1. cesium potassium magnesium phosphide CsKMg2P2 (space group No. 99): ωB97X calculated band gap 6.3 eV
2. ordered GaAs0.5P0.5 (space group No. 8): LDA calculated band gap 0.8 eV [measured: GaAs0.5P0.5 (alloy, F-43m): band gap = 2.0 eV (300 K)]
3. MgPbSSe (space group No. 160): GGA-PBEsol formation energy -0.9 eV per atom
4. NbTaW2Mo4 (space group P4/mmm): HSE density of states within about 0.2 eV of the Fermi level 0.353 states/eV per atom
5. BaFNiP (space group No. 129), -1.6% biaxial strain in the (001) plane: PBEsol+DMFT largest lasting moment of a d shell in the paramagnet 0.043 μB, largest instantaneous moment of a d shell 0.918 μB, mass enhancement of the quasiparticles 1.115
6. platinum zinc antimonide Pt6ZnSb (space group No. 225): SG4 (remark: without LO-TO splitting) highest zone-center phonon frequency 201 cm⁻¹
7. BaTiF6 (space group R-3m), +1.2% uniaxial strain along [11-20]: GGA-PBEsol static dielectric constant 13
8. ordered Mg0.75Cd0.25 (space group No. 221): HSE (remark: doubtful) mean Fermi velocity 10.46 10⁵ m/s
9. beryllium zinc telluride BeZn3Te4 (space group No. 115), +2.4% biaxial strain in the (100) plane, other dimensions held: r²SCAN mean distance to the nearest neighbour 2.619 Å, shortest distance from Te to its first shell of neighbours 2.530 Å, longest distance from Te to its first shell of neighbours 2.688 Å
10. C2HfSi (space group No. 186): HSE calculated smallest direct gap 1.873 eV
11. Hf-Ni-Bi compound HfNiBi (space group No. 216), +3% biaxial strain in the (110) plane, other dimensions held: WC density of states within about 0.2 eV of the Fermi level 0.645 states/eV per atom, mean Fermi velocity 4.422 10⁵ m/s
12. V2MoO8 (space group Cmm2), +2% uniaxial strain along [001]: r²SCAN longest distance from V to its first shell of neighbours 2.005 Å, mean transverse strain -0.219 %